PBEsol run on HfZr2PdNi3As4 [Pm] finished: volume = 16 Å^3/atom
PBEsol run on Gd3SbO3 [C2/m] (remark: not the ground state) finished: volume = 19 Å^3/atom; vs measured: volume 19.30 Å³/atom (293 K, diffraction)
PBEsol run on CuHg2AlTe4 [Pmn21], -3% uniaxial strain along [100] finished: volume = 30 Å^3/atom
r2SCAN run on Sr2Zn4Ga3Sn [P-4m2], at 4 GPa finished: volume = 20 Å^3/atom
PET-OMat-S (machine-learned potential) run on Ag2Li2TiS4 [Cm] finished: volume = 22 Å^3/atom
AM05 run on Au2Ga2C3 [R3m] finished: volume = 14 Å^3/atom
HSE06 run on MgHgZn2S3Se [Cm] finished: volume = 23 Å^3/atom
MACE-MPA-0 (machine-learned potential) run on NiPO4 (nickel(III) phosphate) [I4_1md] finished: volume = 9 Å^3/atom
r2SCAN run on Ag3CuCl8 [R-3m] finished: volume = 21 Å^3/atom
rev-vdW-DF2 run on As8Te3 [R-3m], at 0.5 GPa finished: volume = 24 Å^3/atom
r2SCAN+D3(BJ) run on Ti4SnS10 [C2/m], (001) plane strained biaxially by +3.6% finished: volume = 21 Å^3/atom
PET-OMat-S+D3(BJ) (machine-learned potential) run on ferroelectric thiourea (thiocarbamide) finished: volume = 11 Å^3/atom
r2SCAN run on Ca2P2O7 (dicalcium pyrophosphate) [C2/m] finished: volume = 13 Å^3/atom; vs measured: Ca2P2O7 (P41): volume 12.27 Å³/atom (diffraction)
r2SCAN+D3(BJ) run on C12H4N4S3 [Pna2_1], at 3 GPa finished: volume = 11 Å^3/atom; vs measured: C12H4N4S3 (Pna21) at ambient pressure: volume 12.41 Å³/atom (173 K, diffraction)
r2SCAN run on AgZnNbO4 [I-4], +1.5% biaxial strain in the (001) plane finished: volume = 17 Å^3/atom
PET-MAD-S 1.6 (machine-learned potential) run on CoAuCuBi3 [P-3m1], at 6 GPa finished: volume = 20 Å^3/atom